Computed values

Measurements on unstrained MgSiP2 (I-42d) find a volume of 20.65 Å³/atom (diffraction). Calculations on chalcopyrite MgSiP2 (I-42d) (uniaxial [110] strain of -4.5%) with r2SCAN meta-GGA yield a volume per atom of 20.5 Å3/atom.

Calculations on GaSeTe (P1) with DFT (PBEsol) yield a volume per atom of 26.4 Å3/atom.

With MS1, we obtain for ZrTaNb (P3m1) a volume per atom of 19.2 Å3/atom.

Calculations on potassium palladium sulfide (K2PdS2) (Pbam) with PET-OMAD-S (machine-learned potential) yield a volume per atom of 23.9 Å3/atom.

Calculations on barium strontium ruthenium oxide (BaSrRu2O6) (P6_3/mmc) (under 4 GPa) with PET-OMAD-S (machine-learned potential) yield a volume per atom of 12.5 Å3/atom.

When Te (P3121) is measured, the volume is 33.94 Å³/atom (diffraction). Calculations on Te (P3121) with BLYP yield a volume per atom of 41.5 Å3/atom.

Calculations on RbLiGeF6 (P312) (+1% biaxial strain in the (11-20) plane) with SevenNet-l3i5 (machine-learned potential) yield a volume per atom of 16.4 Å3/atom.

Calculations on ordered Ge0.5Si0.5O2 (P-42_1m) with SCAN yield a volume per atom of 8.6 Å3/atom.

Calculations on titanium ruthenium silicide (TiRu2Si) (Fm-3m) (uniaxial [110] strain of +0.5%) with PET-OMat-S (machine-learned potential) yield a volume per atom of 13.5 Å3/atom.

Calculations on mercury magnesium zinc telluride (HgMg2ZnTe4) (Pmm2) with PET-OMat-S (machine-learned potential) yield a volume per atom of 33.8 Å3/atom.

Calculations on CuBaSO (Pmmm) (uniaxial [001] strain of +1.5%) with r²SCAN+D3(BJ)-ATM yield a volume per atom of 19.9 Å3/atom.

With r2SCAN meta-GGA, we obtain for AlIn2PAs2 (P3m1) (under 1.5 GPa) a volume per atom of 25.1 Å3/atom.

Calculations on RuLiC2O6 (R-3) with HSE06 hybrid DFT yield a volume per atom of 9.3 Å3/atom.

Calculations on La2OSeF2 (R-3m) with SevenNet-0 (machine-learned potential) yield a volume per atom of 18.8 Å3/atom.

With PET-MAD-S 1.6 (machine-learned potential), we obtain for francium zirconium titanium telluride (Fr8ZrTiTe8) (Amm2) a volume per atom of 52.4 Å3/atom.

Experiment gives InN (P63mc) a volume of 15.39 Å³/atom (diffraction). Calculations on cubic InN with rSCAN yield a volume per atom of 15.5 Å3/atom.